As measured, Li3AlP2 (Cmce) has a band gap of 2.45 eV (powder, UV-Vis reflectance). As measured, Li3AlP2 (orthorhombic CaF2 superstructure, Ibca) has a density of 1.9 g/cm³ (pycnometry). According to HSE, Li3AlP2 (P42/mcm) has a calculated least direct gap of 2.34 eV, a density of 1.86 g/cm³ and an energy above competing phases of 10 meV/atom.
At the HSE level, Ca2TeSe (P63/mmc) shows a calculated least direct gap of 3.26 eV.
According to HSE, Ba2ScNbO6 (P-3m1) has a calculated least direct gap of 4.15 eV.
At the HSE level, KNbWO6 (Ima2) shows a calculated least direct gap of 4.67 eV.